Formula & Space group & System & Method & Remark & Result & experimental value \\
\hline
In2Ga3Sb2As3 & Imm2, #44 & - & MACE-MPA-0 (machine-learned potential) & - & bulk modulus 50 GPa & - \\
AgAlTe2 & I-42d & +0.8% uniaxial strain along [110] & r²SCAN & without LO-TO splitting & highest zone-center phonon 312 cm⁻¹ & - \\
Mg2TeSe & Pmc2_1, #26 & - & r²SCAN & - & volume 29.8 Å³ per atom & - \\
Sn2PbSiO8 & Cmmm, #65 & same cell size and shape as Sn2GeSiO8 & DFT-LDA & - & calculated smallest direct gap 1.730 eV & - \\
Sn4HgPbS2Te4 & Cm, #8 & - & PET-OMat-S (machine-learned potential) & - & bulk modulus 16 GPa & - \\
Nb7Au & P4/mmm, #123 & pressure: 16 GPa & MACE-MPA-0 (machine-learned potential) & - & volume 16.9 Å³ per atom & - \\
TaW2Mo & F-43m & - & PET-OMAD-S (machine-learned potential) & - & bulk modulus 260 GPa & - \\
Pb2AlNbO6 & Fm-3m, #225 & - & HSE & - & volume 12.0 Å³ per atom & - \\
bcc Ba & - & -3% equibiaxial strain in (001) & GGA-PBEsol & - & volume 56.8 Å³ per atom & unstrained Ba (Im-3m): volume = 62.50 Å³/atom (5 K, diffraction) \\
W2VSi2Ge & Cmmm, #65 & same cell size and shape as Ti2VSi2Ge & r²SCAN & - & mean distance to the nearest neighbour 2.542 Å; mean distance from the W site to its 12 nearest neighbours 2.771 Å & - \\
LaZrSi3 & P63/mmc & - & PET-OMAD-S (machine-learned potential) & - & elastic constant C44 46.86 GPa; Poisson's ratio (Hill average) 0.272; longitudinal speed of sound in a polycrystal 5.750 km/s; transverse speed of sound in a polycrystal 3.219 km/s; elastic Debye temperature 390.9 K & - \\
SrYAu2Zn2 & P-3m1 & - & GGA-PBEsol & - & resistivity times mean free path, ρλ (along c) 33.02 10⁻¹⁶ Ω m² & - \\
Ca3SnF2 & Cmcm & +0.8% biaxial strain in the (001) plane & HSE & - & calculated band gap 1.52 eV & - \\
Ra2SO & Imm2, #44 & - & r²SCAN & - & volume 30.1 Å³ per atom & - \\
HfAg5 & P4/mmm, #123 & +1% equibiaxial strain in (001) & r²SCAN & - & calculated band gap 0.00 eV & - \\
Cs2TlInTe2 & Pm & 1 + 1 superlattice & AM05 & - & mean electronic relative permittivity 6.971; long-wavelength refractive index (mean over directions) 2.640 & - \\
Sr6ZrSe8 & Fm-3m, #225 & same cell size and shape as Ca6ZrSe8 & revTPSS & - & calculated band gap 1.68 eV & - \\
Hg4ZnSe2Te3 & R3m, #160 & - & PET-OMat-S+D3(BJ) (machine-learned potential) & - & shear modulus (Hill average) 13.30 GPa; Young's modulus (Hill average) 36.17 GPa; elastic constant C11 62.35 GPa; elastic constant C12 32.25 GPa; elastic constant C13 31.19 GPa; elastic constant C33 73.57 GPa & - \\
YMoSi & P4/nmm, #129 & - & SevenNet-l3i5 (machine-learned potential) & - & shear modulus (Hill average) 37.72 GPa; Young's modulus (Hill average) 98.51 GPa; elastic constant C11 133.8 GPa; elastic constant C12 102.4 GPa; elastic constant C13 59.33 GPa; elastic constant C33 91.05 GPa & - \\
ScInN2 & P-4m2, #115 & uniaxial strain ε = -1.5% along [001] & r²SCAN & - & volume 15.0 Å³ per atom & - \\
TaPd2 & Immm & -2.25% biaxial strain in the (100) plane & r2SCAN+rVV10 & - & volume 15.2 Å³ per atom & unstrained TaPd2 (Immm): volume = 15.36 Å³/atom (diffraction) \\
GaAuBi2 & R3m, #160 & pressure: 6 GPa & PET-MAD-S 1.6 (machine-learned potential) & - & lowest optical phonon at the zone centre (negative if imaginary) 19.79 cm⁻¹ & - \\
Si3CGe2 & I-4m2, #119 & uniaxial strain ε = -1.2% along [110] & BLYP & - & calculated band gap 0.00 eV & - \\
Mn2Ge & P6_3/mmc, #194 & +1% equibiaxial strain in (0001) & r²SCAN & - & density of states within about 0.2 eV of the Fermi level 0.552 states/eV per atom; spin polarisation near the Fermi level -31.46 %; largest spin moment on one atom 3.507 μB; energy relative to the unstrained cell 2.220 meV/atom; mean in-plane stress, positive in tension 2.555 GPa & - \\